Computed values

We ran r2SCAN on rhombohedral NbLiO₃ (space group R3c) and found that its V/N is 10.6 Å^3/atom. As measured, it has a volume of 10.62 Å³/atom (293 K, diffraction).
When a (010) film of TiSi (about 7 Å thick) is calculated with PBEsol, the average DOS within approximately ±0.2 eV of the Fermi level is 0.686 states/eV per atom.
When Li5Zn (space group P-62m) is calculated with PET-MAD-S 1.6 (machine-learned potential), the formation energy from the elements is -0.06 eV atom⁻¹.
When AlInO3 (space group R32) is calculated with PBEsol, the formation energy from the elements is -2.32 eV atom⁻¹.